DFT results

Within r²SCAN+SOC, a neutral silver-on-zinc antisite in Sc4Ag2ZnAl (R-3m) (32-atom simulation cell) is found to have a density of states within about 0.4 eV of the Fermi level of 0.795 states/eV per atom.
Within DFT-LDA, tin on the aluminum site (8-fold site) in Pd5Al3 (Pbam) (1/12 substitution) is found to have a density of states within about 0.4 eV of the Fermi level of 0.351 states/eV per atom.
beryllium diphosphide (C2/c) was studied in evGW0@r²SCAN, where its calculated widest gap near the Fermi level equals 1.591 eV and its calculated gap between filled and empty levels equals 1.591 eV.
Within hybrid DFT (HSE06), Ca2Ge3O8 (C2/m) is found to have a lattice constant a of 11.14 Å, a lattice constant b of 5.874 Å, a lattice constant c of 4.917 Å, a density of 4.683 g/cm³, a mean distance to the nearest neighbour of 1.934 Å and a β of the conventional cell of 110.1 °.
The (0001) surface of Cu3In (P63/mmc) (6.4 Å film) was studied in DFT (r2SCAN), where its calculated band gap equals 0.00 eV.
Within HISS+SOC, SrCoO6At (P312) is found to have a calculated band gap of 3.57 eV.
Within HLE17, cobalt sulfarsenide (P213) is found to have a median energy of the optical transitions of 2.545 eV.
VIr2Al8 (Immm) was studied in DFT (r2SCAN), where its volume equals 14.9 Å³ per atom.
YZn2Ga2(100) surface (I4/mmm) (10.1 Å thin film) was studied in vdW-DF3-opt2 (remark: doubtful: it includes the strain energy of another functional's geometry), where its surface energy equals 1.21 J/m².
Rhodium on the magnesium site in zincblende magnesium selenide (F-43m) (x_Rh = 6.25%) was studied in PBEsol+DMFT, where its largest lasting moment of a d shell in the paramagnet equals 2.357 μB and its largest instantaneous moment of a d shell equals 2.458 μB.
Fr2NaAsBr6(110) surface (Fm-3m) (15.6 Å thin film) was studied in GAM, where its electron affinity equals 3.39 eV.
GaAl3SbPAs2 (Amm2) was studied in PBEsol+D3, where its transverse speed of sound in a polycrystal equals 3.068 km/s and its elastic Debye temperature equals 355.9 K.
Within DFT (PBEsol), Ca2CdO3 (Immm) (remark: without LO-TO splitting) is found to have a top optical phonon of 410 cm⁻¹.
Within hybrid DFT (HSE06), U3Pd2PtIn3 (P-6) is found to have a density of states within about 0.4 eV of the Fermi level of 0.451 states/eV per atom, a spin polarisation near the Fermi level of 11.14 % and a largest spin moment on one atom of 2.061 μB.
La4Te3S5 (P2) was studied in DFT (PBEsol), where its density of states within about 0.4 eV of the Fermi level equals 0.095 states/eV per atom.
Si substituting for Ga (10-fold site) in ScIr2Ga4 (R-3m) (1 in 16) was studied in rev-vdW-DF2 (remark: doubtful: it includes the strain energy of another functional's geometry), where its substitution energy equals -0.39 eV.
pyrochlore Sc2Si2O7 (Fd-3m) was studied in DFT (r2SCAN), where its lattice constant a equals 9.301 Å, its density equals 4.261 g/cm³, its mean distance to the nearest neighbour equals 1.845 Å and its mean distance from Si to its 6 nearest neighbours equals 1.781 Å. Experimentally, it has a = 9.287 Å (powder, X-ray diffraction) and a density of 4.28 g/cm³ (pyrochlore).
Within DFT (r2SCAN), a neutral O vacancy (site 2 of 4) in RbEuS2O8 (C2/c) (48-atom cell) is found to have a calculated widest gap near the Fermi level of 3.422 eV and a calculated gap between filled and empty levels of 0.000 eV.
AlB3PSb2As (Pm) was studied in PET-MAD-S 1.6 (machine-learned potential), where its volume equals 17.6 Å³ per atom.
Ti4N3 (Cmmm) was studied in TPSS, where its density of states within about 0.4 eV of the Fermi level equals 0.491 states/eV per atom.
Within HSE12s, Rb2Al2SeS3 (P1) is found to have an onset of strong absorption (10 per μm) of 5.141 eV, a reflectance at 589 nm of 10.55 %, a refractive index at 589 nm of 1.962, an extinction coefficient at 589 nm of 0.000, a refractive index at 193 nm of 2.728 and an extinction coefficient at 193 nm of 0.950.
Within r²SCAN+D4, Mg2AgInS4 (Cm) is found to have a volume of 23.3 Å³ per atom.
Within PET-OMat-S (machine-learned potential), iodine on the tellurium site (site 5 of 5) in Bi2Sb2STe5 (Cm) (1/15 substitution) (remark: doubtful: it includes the strain energy of another functional's geometry) is found to have a substitution energy of -0.14 eV.
Within DFT (r2SCAN), a neutral gallium-on-molybdenum antisite in MoGaO4 (I41md) (36-atom supercell, elemental reference states) is found to have a defect formation energy of 1.20 eV.